When KLaSn2O6 in #123 is calculated with DFT-PBEsol, the mean electron effective mass is 0.21 m_e.
When ordered PbZr0.5Ti0.5O3 in #38 is calculated with DFT-PBE, the hole mass (harmonic mean over directions) is 0.582 m_e.
We ran PET-MAD-S 1.6 (machine-learned potential) on TaSi5C6 in #156 and found that its volume is 11.0 Å³/atom.
When GeH4 in #63 is calculated with DFT-PBE, the density of states within about 0.2 eV of the Fermi level is 0.138 states/eV per atom.
When Dy3Fe2Si7 in Cmmm is calculated with DFT-PBE, the lattice constant a is 4.010 Å, the lattice constant b is 24.51 Å and the lattice constant c is 4.086 Å.
When wurtzite InSb in #186 is calculated with DFT-PBE, the volume is 36.4 Å³/atom. Experimentally, InSb (F-43m) has a volume of 33.98 Å³/atom (diffraction).
We ran MACE-MPA-0 (machine-learned potential) on ordered W0.5Mo0.5N in #12 (+1% uniaxial strain parallel to [010]) and found that its energy relative to the unstrained cell is 1.638 meV/atom and its uniaxial stress, positive in tension is 5.228 GPa.
When ZrPI in #156 is calculated with PBE+D3(BJ), the lattice constant a is 3.825 Å, the lattice constant c is 6.230 Å, the density is 5.241 g/cm³ and the mean distance to the nearest neighbour is 2.694 Å.
When Pb3SnO in Pm-3m is calculated with optB86b-vdW, the bulk modulus is 60 GPa.
When OsBC in #186 is calculated with PET-OMat-S (machine-learned potential), the volume is 8.8 Å³/atom.
When K2NiF4-type Sr2ZrO4 (-1.5% (001) biaxial strain) is calculated with HSE06@PBE, the computed band gap is 5.29 eV.
When anti-Ruddlesden-Popper Ca4Sb2O ((001) biaxial strain, ε∥ = -3%, ε⊥ = 0) is calculated with DFT-r2SCAN (remark: without LO-TO splitting), the highest zone-center phonon frequency is 424 cm-1.
When ordered Sn0.25Ge0.75Te in #12 (-3.6% uniaxial deformation along [100], cell otherwise fixed) is calculated with DFT-PBEsol, the energy relative to the unstrained cell is 10.39 meV/atom and the uniaxial stress, positive in tension is -3.289 GPa.
When SnO2 in #152 is calculated with DFT-r2SCAN, the energy relative to the P3221 structure is 0.01 meV/atom.
We ran DFT (LDA) on CuMnSeTe in #42 (remark: not the ground state) and found that its largest spin moment on one atom is 3.122 μB.
When ordered Mg0.125Zn0.875O in #156 is calculated with SevenNet-0 (machine-learned potential), the volume is 12.4 Å³/atom.